LaBi7S12 (space group P21/m) was studied in r2SCAN+rVV10, where its shear modulus equals 21 GPa and its Young's modulus equals 54 GPa. Within r2SCAN+rVV10, ordered Ba0.625Ca0.375Te (space group R-3m) is found to have a shear modulus of 21 GPa and a Young's modulus of 52 GPa. Within DFT (r2SCAN), Hf4O2N3 (space group R-3m) is found to have a shear modulus of 86 GPa and a Young's modulus of 209 GPa. MgS (space group P4/m) was studied in DFT (r2SCAN), where its shear modulus equals 49 GPa and its Young's modulus equals 120 GPa. InBO3 (space group R32) was studied in DFT (r2SCAN), where its shear modulus equals 54 GPa and its Young's modulus equals 147 GPa. Within DFT (r2SCAN), CuTi4S8 (space group F-43m) is found to have a shear modulus of 36 GPa and a Young's modulus of 94 GPa. BiMg4Se2I (space group I-4) was studied in DFT (r2SCAN), where its shear modulus equals 13 GPa and its Young's modulus equals 34 GPa. HgBeO2 (space group I-42d) was studied in r2SCAN+rVV10, where its shear modulus equals 48 GPa and its Young's modulus equals 131 GPa. Li5RhPd4In6 (space group F-43m) was studied in r2SCAN+rVV10, where its shear modulus equals 27 GPa and its Young's modulus equals 73 GPa. Within DFT (r2SCAN), ordered Sr2.5Ca0.5Ir2O9 (space group Pc) is found to have a shear modulus of 25 GPa and a Young's modulus of 62 GPa. Within DFT (r2SCAN), Sc3TaN4 (space group Cmmm) is found to have a shear modulus of 187 GPa and a Young's modulus of 449 GPa. Within DFT (r2SCAN), LiHoSn2Te4 (space group Cmmm) is found to have a shear modulus of 25 GPa and a Young's modulus of 62 GPa. Within DFT (r2SCAN), FeCoSb (space group I4/m) is found to have a shear modulus of 23 GPa and a Young's modulus of 63 GPa. ZnV2O4(OH)2 (space group Pnma) was studied in r2SCAN+U, where its shear modulus equals 51 GPa and its Young's modulus equals 132 GPa. Li20Al4H7F25 (space group R3) was studied in DFT (r2SCAN), where its shear modulus equals 30 GPa and its Young's modulus equals 76 GPa. Within r2SCAN+U, NaTi7V7O24(SO4) (space group P1) is found to have a shear modulus of 42 GPa and a Young's modulus of 112 GPa. NiRu3Os6Cu6Zn2H2 (space group P3m1) was studied in DFT (r2SCAN), where its shear modulus equals 112 GPa and its Young's modulus equals 291 GPa. NbRuAs (space group Pnma) was studied in DFT (r2SCAN), where its shear modulus equals 93 GPa and its Young's modulus equals 247 GPa. Within r2SCAN+rVV10, ordered Tl3CdBr1.5Cl3.5 (space group Pm) is found to have a shear modulus of 10 GPa and a Young's modulus of 26 GPa. Within DFT (r2SCAN), ZrZnSi (space group Pnma) is found to have a shear modulus of 86 GPa and a Young's modulus of 212 GPa. Within DFT (r2SCAN), Ti3MoAl2 (space group P-3m1) is found to have a shear modulus of 76 GPa and a Young's modulus of 193 GPa. ordered CaTe0.5S0.5 (space group R-3m) was studied in r2SCAN+rVV10, where its shear modulus equals 34 GPa and its Young's modulus equals 84 GPa. W2OsN (space group P-6m2) was studied in DFT-PBEsol, where its shear modulus equals 227 GPa and its Young's modulus equals 571 GPa. AcTaO4 (space group Cmc2_1) was studied in DFT (r2SCAN), where its shear modulus equals 72 GPa and its Young's modulus equals 186 GPa. CoCuAl2 (space group Fm-3m) was studied in DFT (r2SCAN), where its shear modulus equals 86 GPa and its Young's modulus equals 216 GPa. ordered InSb0.5P0.5 (space group I-42d) was studied in r2SCAN+rVV10, where its shear modulus equals 28 GPa and its Young's modulus equals 71 GPa. Within DFT (r2SCAN), TiSi2 (space group Cmmm) is found to have a shear modulus of 111 GPa and a Young's modulus of 260 GPa. Experimentally, TiSi2 (Fddd) has a shear modulus of 116.9 GPa (single crystal, Hill average of Nakamura's measured elastic constants) and a Young's modulus of 265 GPa. La15RuO16Se4S8 (space group Pmm2) was studied in DFT (r2SCAN), where its shear modulus equals 35 GPa and its Young's modulus equals 91 GPa. Mg3(PO4)2 (space group Cmce) was studied in DFT (r2SCAN), where its shear modulus equals 87 GPa and its Young's modulus equals 217 GPa. Within DFT (r2SCAN), Ti3Ge (space group P42/n) is found to have a shear modulus of 69 GPa and a Young's modulus of 174 GPa. Within DFT (r2SCAN), ordered Cd0.2Zn0.8Se (space group I-4) is found to have a shear modulus of 26 GPa and a Young's modulus of 69 GPa. NaSrZnSiC6 (space group P-3m1) was studied in DFT (r2SCAN), where its shear modulus equals 64 GPa and its Young's modulus equals 155 GPa.